Calculated properties

At the r2SCAN+rVV10 level, SnMoSe4 (P2/m) shows a V/N of 23.8 Å3/atom. At the PBEsol level, Zr2AlLiSe6 (Pmm2, No. 25) (at 2 GPa) shows a V/N of 25.5 Å3/atom. At the PBE level, 4H-SiC (at 15 GPa) shows a V/N of 9.9 Å3/atom. In the lab, SiC (R3m) at ambient pressure shows a volume of 10.35 Å³/atom (diffraction). At the LDA level, InZn2Li2Sb (R3m, No. 160) shows a V/N of 19.1 Å3/atom. At the PBEsol level, hcp Cu (P6_3/mmc, No. 194) (+2.4% biaxial strain in the (11-20) plane) shows a V/N of 11.7 Å3/atom. Measurements on unstrained Cu (Fm-3m) find a volume of 11.81 Å³/atom (diffraction). At the PBE level, Si5GeN8 (Pm, No. 6) (+1.5% biaxial strain in the (001) plane) shows a V/N of 11.2 Å3/atom. At the PBE level, Zr2SrBaO6 (P4/mmm, No. 123) (at 6 GPa) shows a V/N of 14.3 Å3/atom. At the PBE level, Fe2Pt3Pd3 (P-4m2) shows a V/N of 14.8 Å3/atom.